Computed values

## 4Hb-tantalum disulphide
r²SCAN+rVV10 results
average volume per atom: 19.2 Å³ per atom
measured: TaS2 (Fmm2): volume = 35.06 Å³/atom (diffraction)

## VSeS3 (P-1)
r²SCAN+rVV10 results
average volume per atom: 21.3 Å³ per atom

## Hf3ZrN4 (Pm-3m)
r2SCAN results
density ρ: 12.11 g/cm^3
crystal binding energy relative to isolated atoms: 7.38 eV per atom
D(EF): 0.31 per eV per atom

## YTiB4 (P6/mmm)
r2SCAN results
density ρ: 4.90 g/cm^3
decomposition energy (negative if stable): 28 meV/atom
crystal binding energy relative to isolated atoms: 6.44 eV per atom
D(EF): 0.24 per eV per atom

## Tl3VSe4 (I-43m), temperature: 600, doping: 21
r²SCAN's bands with HSE06's correction to the gap (with spin-orbit coupling) results
calculated signed energy gap Eg including SOC (negative for overlapping bands): 2.28 eV

## BaVO3F (Pnma)
HSE06 results
calculated VBM–CBM gap: 4.55 eV

## γ-Be2(BO3)F
HSE06 results
calculated VBM–CBM gap: 8.24 eV

## K2AuH3 (C2/c)
r2SCAN results
average volume per atom: 19.9 Å³ per atom

## TiIrSi (Pnma)
PBEsol results
ω_log: 18.6 meV
defect-free London length λL: 104 nm
ξ0 (clean limit): 29 nm
relative spread of the superconducting gap Δk across the Fermi surface: 28 %
twice the first moment of the Eliashberg function α²F(ω): 383 meV²

## Ag2HgBr4 (silver tetrabromomercurate(II)) (P-42m)
r2SCAN results
average volume per atom: 32.2 Å³ per atom

## Nb2O5 (Pbam)
r2SCAN results
density ρ: 5.12 g/cm^3
crystal binding energy relative to isolated atoms: 6.72 eV per atom
measured: Nb2O5 (phase not stated): density = 4.6 g/cm³ (given as specific gravity), cohesive energy = 6.85 eV per atom (atomization enthalpy at 298 K, from measured heats, thermochemical cycle)

## KLaTiO4 (P4/nmm)
r2SCAN results
calculated VBM–CBM gap: 2.90 eV
measured: band gap = 4.09 eV (powder)